Computed values

When Au1 Ba1 Ga1 in Pnma, #62 is calculated with HISS, the calculated band-gap energy is 0.00 eV.
When Cr1 Mn1 Re1 Ta4 W1 in Pm, #6 (2 + 2 superlattice) is calculated with HISS+SOC, the electronic density of states near the Fermi level (within about 0.4 eV) is 0.381 states/eV per atom.
We ran DFT-r2SCAN on Au1 Cu1 Mg4 Sr2 in C2/m, #12 (2 + 2 superlattice) and found that its E_f is -0.30 eV atom⁻¹.
When Ge2 La1 Pd1 Si1 in I4mm, #107 is calculated with DFT-r2SCAN, the mean atomic volume is 19.6 Å³/atom.
When Al1 Ga1 Ni2 Sn1 in P2/m, #10 (1 + 1 superlattice) is calculated with HSE12s, the calculated band-gap energy is 0.00 eV.
We ran MACE-MPA-0 (machine-learned potential) on Ta8CuAuGa2 in P4212 (2 + 2 superlattice) and found that its bulk modulus B0 is 207 GPa.
When C1 Co2 in Pnnm, #58 is calculated with DFT-HSE06, the mean atomic volume is 8.6 Å³/atom. Measurements on C1 Co2 (Pnnm) find a volume of 9.38 Å³/atom (diffraction).
When B1 C1 Sc4 in P4̄m2, #115 (2 + 2 superlattice) is calculated with DFT-r2SCAN, the electronic density of states near the Fermi level (within about 0.4 eV) is 0.860 states/eV per atom.
When Ti2Zn3Rh3 in R-3m (1 + 1 superlattice) is calculated with DFT-r2SCAN, the electronic density of states near the Fermi level (within about 0.4 eV) is 0.829 states/eV per atom.
We ran HSE06+D3(BJ) on a 2D sheet of Ge1 Ni3 Te2 (two layers, parallel, Te over Ge) and found that its calculated band-gap energy is 0.00 eV.
When Ba1 Ca2 Mg1 in P4mm, #99 is calculated with PBEsol+D3, the electronic density of states near the Fermi level (within about 0.4 eV) is 1.153 states/eV per atom.
We ran DFT (LDA) on Mo4IrRhCo2 in P4/mmm (1 + 1 superlattice) (remark: doubtful: it includes the strain energy of another functional's geometry) and found that its E_f is -0.13 eV atom⁻¹.
When Pd2AlCu in P4/mmm (1 + 1 superlattice) is calculated with DFT-PBEsol, the E_f is -0.64 eV atom⁻¹.
When S1 Se1 Te2 Zn4 in I4̄, #82 is calculated with DFT-r2SCAN, the directionally averaged hole effective mass (harmonic mean) is 0.323 m_0.
We ran DFT-PBEsol on As2 Sc1 Sm1 in R3̄m, #166 and found that its electronic density of states near the Fermi level (within about 0.4 eV) is 2.036 states/eV per atom, its spin polarization near EF is 86.96 % and its maximum local spin moment is 5.249 μB.
When Bi1 Cd1 Sb1 Zn2 in P3m1, #156 (1 + 1 superlattice) is calculated with rSCAN, the electronic density of states near the Fermi level (within about 0.4 eV) is 0.280 states/eV per atom.